r²SCAN gives ScHf₂NbN₄ (Cmmm, no. 65) a formation energy of -1.83 eV per atom.
r2SCAN+rVV10 gives AgNbSe₃ (Pnma, no. 62) a modulus of rigidity of 10 GPa and an E-modulus of 26 GPa.
r²SCAN gives the (112) surface of Cs2Cu2GeSe4 (Ibam) a γ_surf of 0.20 J m⁻².
Experiment gives VO2 (P21/c) a thermal conductivity of 3.5 W/(m K) (polycrystal, 99% dense, 295 K, laser flash). r2SCAN+U predicts that paramontroseite VO₂ (temperature: 300) (remark: without scattering by spins) has a maximum directional κL at room temperature from the r2SCAN+U phonon Boltzmann transport equation of 17.08 W/(m·K), an average lattice thermal conductivity of the isotopically pure crystal at room temperature (BTE, r2SCAN+U) of 11.68 W/(m·K), a lattice thermal conductivity along the a axis at room temperature from the Boltzmann transport equation with r2SCAN+U of 9.95 W/(m·K), a b-axis lattice thermal conductivity κl at room temperature from Boltzmann transport theory at the r²SCAN+U level of 17.08 W/(m·K) and a phonon thermal conductivity in the c direction at room temperature from the BTE with r2SCAN+U force constants of 7.99 W/(m·K).